ordered In0.25Ga0.75N (Amm2, no. 38), +2% biaxial strain in the (001) plane, other dimensions held | DD-r2SCANH | calculated minimum direct band gap: 1.725 eV [experiment: In0.25Ga0.75N (alloy, wurtzite, P63mc): band gap 2.71 eV (film, spectroscopic ellipsometry)]
La3Zn2Ga (Cmmm) | HSE06 hybrid DFT | average DOS within approximately ±0.2 eV of the Fermi level: 0.860 states/eV per atom
Zn3S2Se (Pmn21, no. 31) | r2SCAN meta-GGA | cell volume per atom: 20.6 A^3/atom
NbVW (P-3m1, no. 164) | r2SCAN meta-GGA | mass density: 11.57 g/cm^3 | avg. NN distance rNN: 2.684 angstrom | a-axis length: 4.457 angstrom | c lattice constant: 5.465 angstrom | average distance from V to its 14 nearest neighbors: 2.905 angstrom | average distance from Nb to its 14 nearest neighbors: 2.918 angstrom
Ba2Sb (I4/mmm, no. 139) | HSE06 hybrid DFT | max. Γ phonon freq. (computed cell): 110.2 cm^-1
BaCe2Se3 (P-3m1, no. 164) | MACE-MPA-0 (machine-learned potential) | cell volume per atom: 29.5 A^3/atom
InGa3BSb5 (R3m) | GGA-PBEsol | cell volume per atom: 27.5 A^3/atom
V2Cr3 (I4/mmm, no. 139) | r2SCAN meta-GGA | cell volume per atom: 12.0 A^3/atom
ordered In0.25Al0.75P (P-4m2, no. 115) | evGW0@r2SCAN | calculated E_gap: 2.36 eV
SrAgIn (Imm2, no. 44), -2.25% biaxial strain in the (001) plane, other dimensions held | DFT-LDA | calculated E_gap: 0.00 eV
SrAuZn3 (I4mm, no. 107) | HSE06 hybrid DFT | average DOS within approximately ±0.2 eV of the Fermi level: 0.444 states/eV per atom
8H-SiC (P63mc), +1.5% uniaxial strain along [0001] | HSE06 hybrid DFT | calculated E_gap: 2.62 eV [experiment: unstrained SiC (8H, P63mc): band gap 2.86 eV (indirect, exciton gap)]
Ca7MgSeSTe6 (Pm) | TASK | calculated E_gap: 3.55 eV
Fr2PbCl4 (I4/mmm, no. 139) | r2SCAN meta-GGA | cell volume per atom: 40.7 A^3/atom
ZrTiS4Br3Cl (P1, no. 1) | r2SCAN+D3(BJ) | ΔHf: -1.44 eV/atom
Li3PS4 (I-42m) | r2SCAN meta-GGA (remark: without LO-TO splitting) | highest optical phonon frequency at Γ: 535 cm^-1
NbVMo2 (Fm-3m, no. 225) | r2SCAN meta-GGA | electron-phonon coupling constant λ: 0.325 | average distance an electron travels between collisions at 300 K: 11.55 nm
Mg2Co3Ga (R-3m, no. 166), -2% biaxial strain in the (0001) plane | AM05 | average DOS within approximately ±0.2 eV of the Fermi level: 0.885 states/eV per atom | spin polarization near EF: -50.68 % | highest spin magnetic moment among all atomic sites: 1.301 μ_B
MgHg2ZnTe4 (P3m1, no. 156), +3.38% shear strain between [11-20] and [0001] | PET-OMat-S (machine-learned potential) | strain-induced change in total energy: 1.489 meV/atom | τ: 0.406 GPa
In3Ga3AlAs7 (R3m) | HSE06 hybrid DFT | calculated minimum direct band gap: 0.659 eV
Ca2Pd4SiGeBi2 (Amm2, no. 38) | r2SCAN meta-GGA | average DOS within approximately ±0.2 eV of the Fermi level: 0.456 states/eV per atom
Ca2LaFeO6 (Fm-3m, no. 225) | HSE06 hybrid DFT (remark: not the ground state) | cell volume per atom: 13.6 A^3/atom
YAuS2 (R-3m) | HSE06 hybrid DFT | calculated E_gap: 2.88 eV
C4O6 (P21/c, no. 14), at 4 GPa | r2SCAN+D4 | calculated E_gap: 4.19 eV